DFT results

Formula  Symmetry  Case  experiment  Functional  Remark  Result
AsLiO2  P4/nmm  -  -  HSE  -  theoretical lowest direct bandgap 1.894 eV
O3SrTi  Amm2  -  O3SrTi (perovskite, Pm-3m): smallest direct gap 3.75 eV (ellipsometry)  HSE  -  theoretical lowest direct bandgap 3.738 eV
CaLa2O6Zr  R3  at the lattice parameters of CaY2ZrO6  -  r²SCAN  -  theoretical lowest direct bandgap 5.103 eV
Cd4SSeTe2  Aem2  -  -  GGA-PBEsol  -  theoretical lowest direct bandgap 0.536 eV
C20H10N4S2  P-1  at 1 GPa  -  HSE06+D3(BJ)  doubtful: the cell isn't fully relaxed  theoretical lowest direct bandgap 1.387 eV
Br6CaLi2Mg  R3  -  -  HSE  -  theoretical lowest direct bandgap 5.622 eV; hole effective mass (harmonic mean over directions) 0.959 m₀
In2Te3  Cmc21  +0.5% (001) biaxial strain  unstrained In2Te3 (F-43m): smallest direct gap 1.14 eV (298 K)  HSE12  -  theoretical lowest direct bandgap 1.222 eV
RbNaAg2Se2  C2/m  -  -  evGW0@r2SCAN  -  theoretical lowest direct bandgap 3.980 eV